compound	symmetry	experiment	method	result
In4GaN5	#4	Ga0.2In0.8N (alloy, P63mc): band gap = 0.98 eV (film, 10 K, photoluminescence)	HSE	calculated direct gap Eg^dir 0.94 eV; calculated band gap including spin-orbit coupling 0.94 eV
Tl3Cd8In2Te5F11	#115	-	HSE	calculated direct gap Eg^dir 1.65 eV; calculated band gap including spin-orbit coupling 1.42 eV
CdIn3GeN5	C2221	-	HSE	calculated direct gap Eg^dir 0.89 eV; calculated band gap including spin-orbit coupling 0.87 eV
V2SiO4	#51	-	HSE	calculated direct gap Eg^dir 2.43 eV
CaCo2O4	Cmcm	-	r²SCAN	calculated direct gap Eg^dir 0.95 eV
KBeAs	#194	-	HSE	calculated direct gap Eg^dir 1.77 eV; calculated band gap including spin-orbit coupling 1.62 eV
In2ClF	Pmc21	-	HSE	calculated direct gap Eg^dir 1.86 eV; calculated band gap including spin-orbit coupling 0.73 eV
MgInIO6	P321	-	HSE	calculated direct gap Eg^dir 3.64 eV